Cd4S3O [Pm-3m] by r²SCAN -> G_VRH 40.77 GPa, Hill Young's modulus E_H 106.4 GPa, isotropic Poisson ratio (VRH) 0.304, speed of sound (longitudinal, polycrystalline) 4.808 km/s, transverse acoustic velocity v_T in polycrystalline form 2.549 km/s, θ_D from elastic constants 320.2 K
L10 NiFe [P4/mmm], Pt substituting for Ni, under +0.75% of biaxial strain in the (001) plane, 6.25% Pt by PBEsol -> N(E) within ~0.4 eV of E_F 0.798 states/eV per atom, spin polarization P close to the Fermi level -34.60 %, total magnetization of the cell 51.36 μB, maximum local spin moment 2.594 μB
benitoite (BaTiSi3O9), neutral Ba_i center, 28-atom cell by PBEsol+U (remark: doubtful: a missing or small moment may come from starting with too little spin, or none) -> total magnetization of the cell 0.000 μB, maximum local spin moment 0.000 μB
TiHfCN [R3m], neutral Va_C center (next to 6 Ti), 32-atom cell, from the pure elements by r²SCAN (remark: doubtful: it includes the strain energy of another functional's geometry) -> ΔE_f 1.42 eV
W4SeS7, neutral S vacancy (site 3 of 3) in a sheet, 36-atom cell, from the pure elements by r²SCAN -> ΔE_f 3.25 eV
BN [P-6m2], free-standing 2D crystal, 3 layers by non-SCC DFTB+LJ (tight binding) -> electron band mass 0.53 m₀
(11-20)-oriented ordered Hf0.5Zr0.5N surface [P-6m2], 4.8 Å film by PBE -> surface energy γ 2.43 J m⁻²
In3Al2As5 [R3m] by r²SCAN -> theoretical largest gap near E_F 0.720 eV, theoretical energy separation between the highest filled and lowest empty states 0.720 eV
Sr2MgWO6 [I4/m], (100) surface, 5.6 Å film by LDA -> ionization potential 4.90 eV
YNiO3 [Pnma], neutral Va_O center (5-fold site), 40-atom cell, from the pure elements by r²SCAN (remark: doubtful: it includes the strain energy of another functional's geometry) -> ΔE_f 2.75 eV
1T-HfS2 [P-3m1], free-standing 2D crystal, 2 layers by optB88-vdW -> cleavage energy E_cl 0.47 J m⁻²
YMn6Sn4Ge2 [P6/mmm] by PW91 -> net magnetic moment μ 0.94 μ_B/atom [measured: saturation moment per atom 0.9846 μB (hexagonal, Ge on 2c, single crystal, 1.8 K, DC magnetization)]
ZrGeO4 [I41/a], (001) surface, 10.5 Å film by SevenNet-l3i5 (machine-learned potential) -> surface energy γ 0.89 J m⁻²
Ag2As2S3Te2Se [Cm] by PBE -> atomic volume 25.9 Å^3/atom
TiGeSi [Fdd2], Zr_Ti center, 12.5% Zr by r2SCAN+D3(BJ) -> N(E) within ~0.4 eV of E_F 0.327 states/eV per atom
cubic perovskite CsCdBr3 [Pm-3m], Au substituting for Cd, 25% Au by WC (remark: doubtful: the moment doesn't fit the electron count, so bands are partly filled on this k-mesh) -> total magnetization of the cell 0.785 μB, maximum local spin moment 0.248 μB
Ba2H3NO6 [P-62m], K_Ba center, 1 in 4 by PBEsol -> theoretical largest gap near E_F 2.863 eV, theoretical energy separation between the highest filled and lowest empty states 0.000 eV
(100)-oriented ordered InSe0.5S0.5 surface [Pmn21], 4.0 Å film by PBEsol+D3 (remark: doubtful: it includes the strain energy of another functional's geometry) -> surface energy γ 0.40 J m⁻²
Rb2CdI4 [I4/mmm] by PBE+D3(BJ) -> formation enthalpy -1.33 eV atom⁻¹
MnNiAl2 [P4/mmm], (110) surface, 3.9 Å film by LDA -> N(E) within ~0.2 eV of E_F 0.674 states/eV per atom, spin polarization P close to the Fermi level 28.55 %, maximum local spin moment 2.141 μB
HfSn3Se8 [P-3m1], free-standing 2D crystal, 3 layers by r2SCAN+rVV10 -> electron affinity (EA) 5.78 eV
Tl [P63/mmc], (11-20) surface, 10.3 Å film by revPBE+SOC (remark: doubtful) -> N(E) within ~0.2 eV of E_F 0.539 states/eV per atom
alpha-MoB2, S_B center, 1 in 16 by r²SCAN -> substitutional energy 2.81 eV
(110)-oriented NaCl-type NaBr surface, 4.3 Å film by SCAN -> electron affinity (EA) 1.92 eV [measured: NaBr (Fm-3m): electron affinity 0.4 eV (experimental parameter quoted from the review by Poole et al.)]
(11-20)-oriented β-Nb2N surface, 5.2 Å film by PBE -> surface energy γ 2.84 J m⁻²
(101)-oriented La2Cu2In surface [P4/mbm], 5.3 Å film by PBE -> N(E) within ~0.2 eV of E_F 0.901 states/eV per atom
(001)-oriented MgC2 surface [I4/mmm], 16.9 Å film by r²SCAN -> electron affinity (EA) 4.64 eV
R8 Ge [R-3] by AM05 -> N(E) within ~0.4 eV of E_F 0.137 states/eV per atom
InBiPCl [R3m] by PBE+D3(BJ) -> atomic volume 26.7 Å^3/atom
Sc2InN3 [C2/m], neutral In vacancy, 36-atom cell by PBEsol (remark: doubtful) -> total magnetization of the cell 0.324 μB, maximum local spin moment 0.044 μB
RbMnSb [P4/nmm], under -1.5% of biaxial strain in the (001) plane (on the ordered crystal's own axes) by PBEsol -> a-axis length 4.497 angstrom, c 8.712 angstrom [measured: unstrained RbMnSb (P4/nmm): a = 4.717 Å (powder, 9.9 K, neutron diffraction)]
BaPtAs [P213], (001) surface, 10.2 Å film by PBE -> surface energy γ 0.62 J m⁻²